Simulation summary

Within rigid-ion Morse (force field), scandium orthoaluminate (ScAlO₃) [I4/mcm] (at 12 GPa) is found to have a cell volume per atom of 9 Å3/atom. When ScAlO3 (Pnma) at ambient pressure is measured, the volume is 9.30 Å³/atom (293 K, diffraction).
Within MACE-MPA-0 (machine-learned potential), Ti₂W₂C₃N [Fmm2] (remark: without LO-TO splitting) is found to have a maximum zone-center phonon frequency (no LO-TO splitting) of 619 cm-1.
Within PBE, ZrNbMn [Imma] (+1.6% axial strain in the [001] direction) is found to have a cell volume per atom of 17 Å3/atom.
Ag3Cu3SnBi [Pmm2] was studied in PET-OMat-S (machine-learned potential) (remark: without LO-TO splitting), where its maximum zone-center phonon frequency (no LO-TO splitting) equals 174 cm-1.
Within PET-OMat-S+D3(BJ) (machine-learned potential), Mo₂S₃Se [P2₁/m] (under biaxial strain of +1.2% in the (001) plane) is found to have a strain energy per atom of 3.861 meV atom⁻¹ and a half-trace of the in-plane stress tensor (compression negative) of 2.812 GPa.
Within PBEsol, La₂PtAu [Amm2] (+2.4% shear deformation between [010] and [100]) is found to have a mean nearest-neighbour distance of 3.036 Å, a shortest Pt nearest-neighbour distance of 3.033 Å and a longest Pt bond length in the first coordination shell of 3.235 Å.
Within AM05, Ga₅PAs₄ [I4̄m2] (lattice fixed to that of Al₅PAs₄) is found to have a computed min. direct gap of 0.759 eV. In the lab, unstrained Ga5PAs4 (alloy, F-43m) shows a band gap of 1.62 eV (300 K).
Tl₅HgVO₆ [P3̄1c] was studied in r²SCAN, where its largest on-site spin moment equals 0.000 Bohr magnetons.
Within WC, AlB₃N₂P₂ [Pmm2] is found to have a computed band gap E_g of 0.5 eV.
Within PBEsol, MgCdZn₂Te₄ [Cm] is found to have a lowest optical-branch frequency at the BZ center (negative for an imaginary mode) of 30.74 cm-1.
Within PBEsol, Mg₂ZnO₃ [C2/m] (biaxially strained by -3% in the (001) plane, cell otherwise fixed) is found to have a mean nearest-neighbour distance of 2.055 Å, a shortest Zn nearest-neighbour distance of 2.075 Å and a longest Zn bond length in the first coordination shell of 2.135 Å.
Within revPBE, Pb₂SSe [R3̄m] is found to have a lowest optical-branch frequency at the BZ center (negative for an imaginary mode) of 32.63 cm-1.